Computed values

r²SCAN+rVV10 gives WMoAsPBr2 (P3m1) (1 + 1 superlattice) an average volume per atom of 19.9 Å3/atom.
PET-OMat-S (machine-learned potential) predicts that dichromium phosphide (Fm-3m, no. 225) has an average volume per atom of 13.9 Å3/atom. In experiments on Cr2P (Imm2), the volume is 12.10 Å³/atom (diffraction).